DFT-r2SCAN predicts that ThPaN2 in R-3m has a theoretical energy band gap of 0.00 eV.
DFT-HSE06 predicts that cooperite (PtS) has a theoretical energy band gap of 1.66 eV. Measurements on it find a band gap of 1.4 eV (powder, diffuse reflectance).
DFT-HSE06 gives KLiO in P63/mmc, hexagonal a theoretical energy band gap of 4.22 eV.
HSE06+D3 predicts that Cs2PbI2Br2 in I4/mmm, tetragonal has a theoretical energy band gap of 2.61 eV.
DFT-HSE06 gives MoSb2O6 in Fmm2, orthorhombic a theoretical energy band gap of 3.00 eV.
DFT-r2SCAN gives kesterite Cu2ZnSnS4 a theoretical energy band gap of 0.48 eV.
DFT-HSE06 gives chalcopyrite LiAlTe2 a theoretical energy band gap of 3.09 eV.
DFT-HSE06 gives Hg2ICl in I4mm, tetragonal a theoretical energy band gap of 2.68 eV.
DFT-HSE06 predicts that RbHgF3 in I4/mcm has a theoretical energy band gap of 2.57 eV.
DFT-HSE06 predicts that NaMgNbO4 in P3, trigonal has a theoretical energy band gap of 5.02 eV.
DFT-r2SCAN predicts that Li2GeS3 in Imm2, orthorhombic has a theoretical energy band gap of 1.65 eV.
DFT-r2SCAN predicts that CuZn3RhO5 in P3m1, trigonal has a theoretical energy band gap of 0.39 eV.
r²SCAN+rVV10 gives YbCl2 in Pnnm a theoretical energy band gap of 1.04 eV.
DFT-r2SCAN gives Th3Ni3Sb4 in I-43d a theoretical energy band gap of 0.87 eV.
r²SCAN+rVV10 gives Hg3ZrTe2Br6 in P21/c, monoclinic a theoretical energy band gap of 2.40 eV.
r²SCAN+rVV10 gives Na3TlF6 in R3 a theoretical energy band gap of 4.14 eV.
G0W0 with spin-orbit coupling gives BaS2 in C2/c, monoclinic a theoretical energy band gap of 3.52 eV. As measured, BaS2 (C2/c) has an optical gap of 2.7 eV (give or take 0.1, taken as an indirect gap, at room temperature, from a Tauc plot of transmittance, on a polycrystalline film).
DFT-HSE06 predicts that Ca2HfS4 in Cmmm, orthorhombic has a theoretical energy band gap of 2.62 eV.
DFT-HSE06 gives MgBe2P2 in P-3m1 a theoretical energy band gap of 1.29 eV.
DFT-r2SCAN gives PdAu3 in I4/mmm, tetragonal a theoretical energy band gap of 0.00 eV.
DFT-r2SCAN predicts that CaYNiH5 in Imm2, orthorhombic has a theoretical energy band gap of 0.00 eV.
DFT-HSE06 predicts that RbAu in P212121 has a theoretical energy band gap of 0.61 eV.
r²SCAN+rVV10 predicts that LiBaP in P213, cubic has a theoretical energy band gap of 1.91 eV.
DFT-HSE06 predicts that Cs2NaInF6 in Fm-3m, cubic has a theoretical energy band gap of 7.82 eV.
evGW0 predicts that TaO(AsO4) in Pnma, orthorhombic has a theoretical energy band gap of 6.58 eV.
DFT-HSE06 gives Na2LiSbS4 in I-42m a theoretical energy band gap of 3.22 eV.
DFT-r2SCAN predicts that Hf3HgB4 in Pmmm, orthorhombic has a theoretical energy band gap of 0.00 eV.
DFT-r2SCAN predicts that AgGa in Pnma, orthorhombic has a theoretical energy band gap of 0.00 eV.
DFT-HSE06 predicts that CsInSiF6 in P3m1 has a theoretical energy band gap of 5.29 eV.
DFT-r2SCAN predicts that ZnGa2TiN4 in P21, monoclinic has a theoretical energy band gap of 2.97 eV.
DFT-HSE06 predicts that Rb3Ta3O6(BO3)2 in P-62m, hexagonal has a theoretical energy band gap of 4.16 eV.
G0W0 with spin-orbit coupling predicts that CsTl7(TeO3)4 in P1, triclinic has a theoretical energy band gap of 3.75 eV.